First-principles data

LiHS (Pmc21), P substituting for S (site 1 of 2), 1 in 8 by PBE0@PBE (remark: doubtful) → calculated maximum gap around the Fermi energy 2.652 eV
tetragonal scheelite KO₄I, selenium replacing iodine (Se_I), site fraction 1/4 by HSE06@PBE → calculated maximum gap around the Fermi energy 2.637 eV, calculated E_gap (HOMO-LUMO) 1.001 eV, net μ_spin per cell 1 μ_B, maximum local spin moment 0.145 μ_B
aluminium trichloride (AlCl₃) (C2/m), +2.4% biaxial strain in the (001) plane by r2SCAN+rVV10 → calculated maximum gap around the Fermi energy 5.788 eV, calculated E_gap (HOMO-LUMO) 5.788 eV
LiSrSbS₃ (P2₁/c), nickel replacing lithium (Ni_Li), site fraction 1/4 by PBE0 (remark: doubtful) → calculated maximum gap around the Fermi energy 2.333 eV
InGaAl2O6 (R3), neutral Ga-on-In antisite, 40-atom cell by HSE06@PBE → calculated maximum gap around the Fermi energy 4.852 eV, calculated E_gap (HOMO-LUMO) 4.852 eV
SrTiO3 (P4mm), under -0.8% of biaxial strain in the (001) plane by DFT-PBEsol → calculated maximum gap around the Fermi energy 1.890 eV, calculated E_gap (HOMO-LUMO) 1.890 eV [experiment: unstrained SrTiO3 (Pm-3m): band gap 3.2 eV (powder, photoelectrochemical photocurrent spectrum)]
rhombohedral lanthanum aluminium oxide (R3̄c), cadmium replacing aluminum (Cd_Al), site fraction 1/8 by DFT-PBE → calculated maximum gap around the Fermi energy 4.121 eV, calculated E_gap (HOMO-LUMO) 0.000 eV [experiment: undoped LaAlO3 (rhombohedral perovskite, R-3c): band gap 5.5 eV (single crystal, 300 K, VUV optical absorption)]
4H-carborundum (P6₃mc), neutral silicon antisite on the carbon site (Si_C) (site 2 of 2), periodic cell with 32 atoms by DFT-r2SCAN → calculated maximum gap around the Fermi energy 0.802 eV, calculated E_gap (HOMO-LUMO) 0.802 eV [experiment: undoped SiC (4H, P63mc): band gap 3.2 eV (298 K)]
wurtzite AlAs (P63mc) by DFT (LDA) → calculated maximum gap around the Fermi energy 1.645 eV, calculated E_gap (HOMO-LUMO) 1.645 eV [experiment: AlAs (F-43m): band gap 2.16 eV]
scandium orthotantalate (ScTaO₄) (I4̄m2), fluorine replacing oxygen (F_O) (next to 1 Sc and 2 Ta), with 25% fluorine by DFT-PBEsol (remark: doubtful: the cells may be in different spin or electronic states, so their differences needn't come from the stated change) → calculated maximum gap around the Fermi energy 3.197 eV
1:2 ordered perovskite barium magnesium niobium oxide, neutral vacant oxygen site (Va_O) (next to 1 Mg and 1 Nb), periodic cell with 30 atoms by DFT-PBEsol (remark: doubtful: the moment doesn't fit the electron count, so bands are partly filled on this k-mesh) → calculated maximum gap around the Fermi energy 2.064 eV, calculated E_gap (HOMO-LUMO) 0.000 eV
HfSiO4 (I41/amd), neutral Si vacancy, 36-atom cell by PW91 → calculated maximum gap around the Fermi energy 4.164 eV, calculated E_gap (HOMO-LUMO) 0.000 eV [experiment: undoped HfSiO4 (amorphous): band gap 6.0 eV]
SnHfO4 (Cmmm) by DFT (LDA) → calculated maximum gap around the Fermi energy 2.059 eV, calculated E_gap (HOMO-LUMO) 2.059 eV
ordered Hf₀.₇₅Zr₀.₂₅O₂ (P4̄m2), silicon replacing hafnium (Si_Hf) (site 2 of 2), with 16.7% silicon by DFT-PBEsol → calculated maximum gap around the Fermi energy 4.282 eV, calculated E_gap (HOMO-LUMO) 4.282 eV
HfZrN₂I₂ (R3m), neutral copper interstitial (Cuᵢ), periodic cell with 24 atoms by DFT-PBE (remark: doubtful: the moment doesn't fit the electron count, so bands are partly filled on this k-mesh) → calculated maximum gap around the Fermi energy 0.577 eV, calculated E_gap (HOMO-LUMO) 0.000 eV
InGa₂PAs₂ (Imm2), neutral arsenic antisite on the phosphorus site (As_P), periodic cell with 30 atoms by HSE06@PBE → calculated maximum gap around the Fermi energy 1.041 eV, calculated E_gap (HOMO-LUMO) 1.041 eV
lead zirconate titanate 50/50 (Pb₂ZrTiO₆) (Pmm2), neutral vacant lead site (Va_Pb), periodic cell with 30 atoms by HSEsol (remark: doubtful) → calculated maximum gap around the Fermi energy 2.095 eV
InGaPAs (Cm), hafnium replacing indium (Hf_In) (next to 3 As and 1 P), with 12.5% hafnium by DFT-PBE (remark: doubtful: the moment doesn't fit the electron count, so bands are partly filled on this k-mesh) → calculated maximum gap around the Fermi energy 0.856 eV, calculated E_gap (HOMO-LUMO) 0.000 eV
GaAlN2 (C222), Hg substituting for Al, under -0.5% of biaxial strain in the (110) plane ({100} on the underlying cubic axes), 1 in 8 by DFT-PBE → calculated maximum gap around the Fermi energy 1.666 eV, calculated E_gap (HOMO-LUMO) 0.000 eV
SnSSe (P3m1), neutral vacant sulfur site (Va_S) (site 2 of 2), periodic cell with 24 atoms by DFT (LDA) → calculated maximum gap around the Fermi energy 0.389 eV, calculated E_gap (HOMO-LUMO) 0.389 eV [experiment: SnSSe (alloy, P-3m1): band gap 1.59 eV (nanostructure, diffuse reflectance)]
ordered Si₀.₅Ge₀.₂₅Sn₀.₂₅ (R3m), neutral germanium antisite on the tin site (Ge_Sn), periodic cell with 28 atoms by DFT-r2SCAN → calculated maximum gap around the Fermi energy 0.267 eV, calculated E_gap (HOMO-LUMO) 0.267 eV
ordered W₀.₅Mo₀.₅S₂ (R3m), neutral tungsten antisite on the molybdenum site (W_Mo), periodic cell with 24 atoms by DFT-PBE → calculated maximum gap around the Fermi energy 0.843 eV, calculated E_gap (HOMO-LUMO) 0.843 eV [experiment: W0.5Mo0.5S2 (R3m): optical gap 1.87 eV (nanostructure, 1 layer, 295 K, reflectance contrast)]
ReO3-type tungstia, neutral hydrogen interstitial (Hᵢ), periodic cell with 32 atoms by DFT-HSE06 → calculated maximum gap around the Fermi energy 1.117 eV, calculated E_gap (HOMO-LUMO) 1.117 eV, net μ_spin per cell 1 μ_B, maximum local spin moment 0.389 μ_B [experiment: WO3 (P21/c): band gap 2.8 eV (n-type)]
ordered Ge₁.₅Si₁.₅N₄ (Pm), aluminum replacing silicon (Al_Si) (site 3 of 3), site fraction 1/6 by DFT-PBE (remark: doubtful: the moment doesn't fit the electron count, so bands are partly filled on this k-mesh) → calculated maximum gap around the Fermi energy 2.961 eV, calculated E_gap (HOMO-LUMO) 0.000 eV
WMoS₃Se, ultrathin sheet by GFN1-xTB (tight binding) → calculated maximum gap around the Fermi energy 1.710 eV, calculated E_gap (HOMO-LUMO) 1.710 eV
ScSb3Se2Te4, neutral Te-on-Se antisite (3-fold site) in a sheet, 20-atom cell by DFT-HSE06 → calculated maximum gap around the Fermi energy 1.228 eV, calculated E_gap (HOMO-LUMO) 1.228 eV
caustic soda (NaOH) (Pbcm) by HSE06@PBE → calculated maximum gap around the Fermi energy 5.220 eV, calculated E_gap (HOMO-LUMO) 5.220 eV
ordered Sn₀.₁₂₅Si₀.₈₇₅C (R3m) by GFN1-xTB (tight binding) → calculated maximum gap around the Fermi energy 1.755 eV, calculated E_gap (HOMO-LUMO) 1.755 eV
In₃AlP₃As (R3m), neutral vacant aluminum site (Va_Al), periodic cell with 32 atoms by WC (remark: doubtful: the moment doesn't fit the electron count, so bands are partly filled on this k-mesh) → calculated maximum gap around the Fermi energy 0.669 eV, calculated E_gap (HOMO-LUMO) 0.000 eV
TaNbV₂O₁₀ (P4) by DFT-PBEsol → calculated maximum gap around the Fermi energy 1.709 eV, calculated E_gap (HOMO-LUMO) 1.709 eV
Cd₄Hg₂S₃Se₃ (P3m1) by HSEsol → calculated maximum gap around the Fermi energy 0.793 eV, calculated E_gap (HOMO-LUMO) 0.793 eV
InGa₂AlP₄ (R3m), neutral aluminum antisite on the gallium site (Al_Ga) (site 3 of 4), periodic cell with 48 atoms by DFT-PBEsol → calculated maximum gap around the Fermi energy 0.966 eV, calculated E_gap (HOMO-LUMO) 0.966 eV